## Li2MgPb (space group F-43m)
DFT (r2SCAN) results
density ρ: 5.03 g cm⁻³
formation energy ΔEcp relative to the most competing phases: -36 meV per atom
E_coh: 2.26 eV/atom
Fermi-level density of states: 0.08 per eV per atom

## RbLi3TiS4 (space group P2)
r²SCANh results
calculated direct band gap: 3.50 eV
density ρ: 2.01 g cm⁻³
formation energy ΔEcp relative to the most competing phases: 30 meV per atom

## Fe4Rh3Pd (space group Im-3m)
DFT (r2SCAN) results
average volume per atom: 13.6 Å³/atom

## Li2BC3 (space group Fmmm)
DFT (PBE) results
density ρ: 2.34 g cm⁻³
formation energy ΔEcp relative to the most competing phases: 23 meV per atom
E_coh: 5.68 eV/atom
Fermi-level density of states: 0.10 per eV per atom

## CsLiMgTe2 (space group I-4m2)
HSEsol results
E_form: -1.22 eV/atom

## Na2TeI6 (space group R-3)
DD-RSH-CAM with spin-orbit coupling results
calculated lowest direct band-to-band transition energy minus band gap in DD-RSH-CAM: 0.12 eV

## LaGeAsO6 (space group P312)
DFT (r2SCAN) results
E_form: -2.30 eV/atom

## FeO (space group Cccm)
r²SCAN+U results
largest atom-resolved magnetic moment: 3.46 Bohr magnetons
Js: 0.00 T
energy of the lowest non-ferromagnetic order relative to the ferromagnetic state: -111 meV per magnetic atom
measured: FeO (Fm-3m): ordered moment = 4.03 μB (for Fe, for the composition Fe₀.₉₉O, at 8 K, by neutron diffraction, on a powder)

## Ba2TeBrCl2 (space group I4/mmm)
hybrid DFT (HSE06) results
calculated direct band gap: 2.45 eV

## WO3 (space group I23)
r²SCAN+D4 results
average volume per atom: 13.1 Å³/atom
measured: WO3 (P21/c): volume = 13.24 Å³/atom (diffraction)

## LuScIr6B4 (space group P6/mmm)
DFT (r2SCAN) results
largest atom-resolved magnetic moment: 0.28 Bohr magnetons
Js: 0.00 T
magnitude of the spin polarisation P at the Fermi energy: 0.0 %
energy of the lowest non-ferromagnetic order relative to the ferromagnetic state: -2 meV per magnetic atom

## MgNi2P (space group Pnma)
DFT (r2SCAN) results
density ρ: 5.71 g cm⁻³
formation energy ΔEcp relative to the most competing phases: -14 meV per atom
E_coh: 4.18 eV/atom
Fermi-level density of states: 0.35 per eV per atom

## Sc2PtC (space group P63/mmc)
DFT (r2SCAN) results
calculated bandgap: 0.20 eV

## AgNbSe2 (space group P63/mmc)
DFT (PBE) results
average volume per atom: 22.1 Å³/atom

## MnGa3O6 (space group C2/m)
DFT (r2SCAN) results
E_form: -2.02 eV/atom

## Bi2MnGaO6 (space group Pc)
r²SCAN+U+rVV10 results
density ρ: 8.28 g cm⁻³
formation energy ΔEcp relative to the most competing phases: 44 meV per atom

## Pb2PaO4Cl (space group P4/mmm)
DFT (PBE) results
calculated bandgap: 2.18 eV

## Sr3P2S8 (space group Cm)
r²SCAN+rVV10 results
calculated direct band gap: 2.04 eV

## NbZn (space group P4/mmm)
DFT (r2SCAN) results
average volume per atom: 15.9 Å³/atom

## Mn3F8 (space group C2/m)
r²SCAN+rVV10 results
density ρ: 3.74 g cm⁻³
formation energy ΔEcp relative to the most competing phases: 98 meV per atom
E_coh: 4.37 eV/atom

## TiVNi4Be2 (space group P4/mmm)
DFT (r2SCAN) results
average volume per atom: 10.6 Å³/atom

## Rb2NiO2 (space group I4/mmm)
DFT (r2SCAN) results
calculated bandgap: 2.04 eV

## CuBr2 (space group I-42d)
r²SCAN+rVV10 results
calculated bandgap: 0.47 eV

## AuScO2 (space group R-3m)
r²SCANh results
E_form: -2.45 eV/atom

## LiMgP (space group P-43m)
HISS results
calculated HISS band gap: 2.59 eV
calculated Eg^dir − Eg (HISS): 0.00 eV
measured: LiMgP (F-43m): optical gap = 2.43 eV (taken as a direct gap, at an unstated temperature)

## Rb2PdCl4 (space group I4/mmm)
r²SCAN+rVV10 results
average volume per atom: 27.8 Å³/atom

## CaYNiSi2 (space group C2/m)
DFT (r2SCAN) results
density ρ: 4.15 g cm⁻³
E_coh: 4.70 eV/atom
Fermi-level density of states: 0.37 per eV per atom

## K2HgO2 (space group I4/mmm)
hybrid DFT (HSE06) results
calculated direct band gap: 3.71 eV

## Cs2AgPdCl5 (space group P4/mmm)
DFT (r2SCAN) results
bulk modulus K: 24 GPa

## YMo2Ga4 (space group I4/mmm)
DFT (r2SCAN) results
density ρ: 7.92 g cm⁻³
formation energy ΔEcp relative to the most competing phases: 30 meV per atom
E_coh: 4.22 eV/atom
Fermi-level density of states: 0.45 per eV per atom

## FeGa2Ge (space group P42/mnm)
DFT (r2SCAN) results
magnetic moment: 0.25 μB per atom

## NaGaSi2O6 clinopyroxene
DFT (r2SCAN) results
average volume per atom: 10.4 Å³/atom
measured: volume = 10.44 Å³/atom (296 K, diffraction)